DFT results

formula & symmetry & case & functional & remark & result & measured \\
\hline
TiSi2NbC4 & P3m1 & ε_biax = -2.4% in the (0001) plane & DFT-PBEsol & - & strain normal to the (0001) plane 1.353 % & - \\
TaFe2 & Fd-3m & - & DFT-PBE & - & density of states within about 0.2 eV of the Fermi level 1.298 states/eV per atom; spin polarisation near the Fermi level -16.58 %; largest spin moment on one atom 1.315 μB & - \\
CuPt-type In0.5Ga0.5P & - & - & DFT-PBEsol & - & volume 22.7 Å³/atom & - \\
β-indium(II) selenide & - & - & HSE06@PBE & - & calculated band gap 0.98 eV & band gap 1.28 eV \\
lithium metatantalate & Cmcm & - & DFT-PBEsol & - & calculated band gap 3.79 eV & LiTaO3 (R3c): optical gap 4.64 eV (single crystal, optical absorption) \\
RuCu3 & R-3m & - & PET-OMat-S (machine-learned potential) & - & volume 12.5 Å³/atom & - \\
TiNbO4 & P-4m2 & - & DFT-PBEsol & - & net magnetic moment 0.15 μB/atom & - \\
α-nickel monosulfide & P6_3/mmc & initial symmetry P-3m1 & DFT-PBE & - & volume 13.4 Å³/atom & volume 13.60 Å³/atom (diffraction) \\
WTeO6 & P4mm & - & DFT (r2SCAN) & - & mean electron effective mass 0.25 m_e & - \\
Ba2Mn2Sb2O & P63/mmc & - & DFT-PBEsol & not the ground state & net magnetic moment 1.37 μB/atom & - \\
Fe2Co3Ni3 & P-4m2 & ε_biax = +2.25% in the (001) plane & MEAM (force field) & - & energy relative to the unstrained cell 8.469 meV/atom; mean in-plane stress, positive in tension 5.069 GPa & - \\
Mg2TiSiO6 & R3 & ε_biax = -1.6% in the (10-10) plane & DFT-PBE & - & energy relative to the unstrained cell 5.538 meV/atom; mean in-plane stress, positive in tension -5.460 GPa & - \\